DFT results

Crystal, Space group, Case, observed, Theory, Remark, V/N [Å³ per atom]
hexagonal NbAs (niobium arsenide), P-6m2, -, NbAs (I41md): volume 17.39 Å³/atom (diffraction), PBE+D3(BJ)-ATM, -, 17.2
trigonal Al8Te2Se3S3, P3m1, -, -, MACE-MPA-0+D3(BJ) (machine-learned potential), -, 24.9
InP (indium phosphide), -, -, volume 25.41 Å³/atom (diffraction), r²SCAN, -, 25.8
tetragonal Zr2NbMo2C5, I4/mmm, -, -, PET-MAD-S 1.6 (machine-learned potential), -, 11.5
ZrO2, Pca21, -1.2% uniaxial strain along [100], unstrained ZrO2 (Pca21): volume 11.28 Å³/atom (diffraction), rigid-ion Morse (force field), -, 11.4
IrAl, Pnma, -, -, r²SCAN, -, 14.5
tetragonal WAs, I41md, -, -, CHGNet 0.3.0 (machine-learned potential), -, 16.5
rhombohedral ScInO3, R32, under biaxial strain of +1% in the (0001) plane, -, PBE, -, 12.8
tetragonal Bi2TiAlO6, P4/mmm, 3 GPa, -, PBE, -, 11.6
ZnTi2P2Cl2, Cm, -, -, PET-OMat-S (machine-learned potential), -, 20.3
rhombohedral PbSi4C3Ge2, R3m, 8 GPa, -, GFN1-xTB (tight binding), -, 14.9
rhombohedral InAlO3, R3m, -, -, SevenNet-0 (machine-learned potential), -, 11.3
monoclinic InTaCl8, P2, -, -, LDA, doubtful: it relaxed to a cell whose proportions differ from the given one's by over 8%, 24.6
zinc-blende tin carbide, -, -, -, PBEsol, -, 15.9
orthorhombic Cu2AuAg, Pmm2, -, -, SevenNet-0 (machine-learned potential), -, 15.3
trigonal ZrWMo4N6, P3m1, +1.5% strain applied along the [1-100] axis, -, CHGNet 0.3.0 (machine-learned potential), -, 10.6